DFT results

We ran r2SCAN on Fe1 Ge1 K2 Te4 (I-42m) and found that its cell parameter a is 8.593 Å and its cell parameter along the c axis is 7.121 Å. We ran r2SCAN on zinc replacing aluminum (site 3 of 3) in Al8 Rh1 Y2 (P4/mmm) (6.25% Zn substitution) and found that its cell parameter a is 4.261 Å, its cell parameter along the c axis is 11.14 Å, its mean distance between the dopant and its 11 nearest neighbours is 2.878 Å and its atomic volume change ΔΩ/Ω_0 is -0.229 %. We ran r2SCAN on Ca1 Sn1 Zn1 (Pnma) and found that its cell parameter a is 7.669 Å, its b is 4.647 Å, its cell parameter along the c axis is 7.991 Å, its ρ is 5.228 g/cc, its mean nearest-neighbour distance is 2.865 Å and its shortest interatomic distance is 2.725 Å. We ran r2SCAN on Cu2 Nb1 Zr3 (P4/mmm) and found that its cell parameter a is 3.284 Å, its cell parameter along the c axis is 10.23 Å, its ρ is 7.429 g/cc, its mean nearest-neighbour distance is 2.861 Å and its shortest interatomic distance is 2.841 Å. When Si substituting for Ge in spinel GeCu2O4 (I41/amd) (1 in 4) is calculated with r2SCAN, the cell parameter a is 5.531 Å, the cell parameter along the c axis is 9.818 Å, the mean distance between the dopant and its 4 nearest neighbours is 1.648 Å and the atomic volume change ΔΩ/Ω_0 is -1.000 %. We ran r2SCAN on Nb1 Pd1 Si1 (Pnma) and found that its cell parameter a is 6.465 Å, its b is 3.749 Å and its cell parameter along the c axis is 7.458 Å. Experimentally, it has a = 6.43, b = 3.767, c = 7.444 Å (Guinier powder X-ray diffraction, on the paper's own axes). We ran r2SCAN on PdCrO4 (Cmmm) and found that its cell parameter a is 6.327 Å, its b is 6.327 Å, its cell parameter along the c axis is 3.015 Å, its ρ is 6.120 g/cc, its mean nearest-neighbour distance is 1.912 Å and its shortest interatomic distance is 1.888 Å. We ran r2SCAN on indium replacing zinc in chalcopyrite-type ZnSnP2 (10% In substitution) and found that its cell parameter a is 5.690 Å, its cell parameter along the c axis is 11.41 Å, its mean distance between the dopant and its 4 nearest neighbours is 2.548 Å and its atomic volume change ΔΩ/Ω_0 is 2.158 %. When bromine replacing selenium in Se3 Si1 Te3 Y8 (R-3m) (site fraction 1/6) is calculated with r2SCAN, the cell parameter a is 8.327 Å, the cell parameter along the c axis is 20.95 Å, the mean distance between the dopant and its 6 nearest neighbours is 2.971 Å and the atomic volume change ΔΩ/Ω_0 is 0.281 %. When Co1 Cr8 (I4/mmm) is calculated with r2SCAN, the cell parameter a is 8.491 Å, the cell parameter along the c axis is 2.838 Å, the ρ is 7.709 g/cc, the mean nearest-neighbour distance is 2.446 Å and the shortest interatomic distance is 2.444 Å. When K substituting for Sr (16-fold site) in Sr5Ga9 (R-3m) (1 in 10) is calculated with r2SCAN, the cell parameter a is 5.785 Å, the cell parameter along the c axis is 34.64 Å, the mean distance between the dopant and its 16 nearest neighbours is 3.399 Å and the atomic volume change ΔΩ/Ω_0 is 0.260 %. We ran r2SCAN on selenium replacing carbon (next to 3 Hf and 3 W) in C4 Hf2 Ti1 W1 (R3m) (site fraction 1/16) and found that its cell parameter a is 3.226 Å, its cell parameter along the c axis is 31.43 Å, its mean distance between the dopant and its 6 nearest neighbours is 2.520 Å and its atomic volume change ΔΩ/Ω_0 is 4.386 %.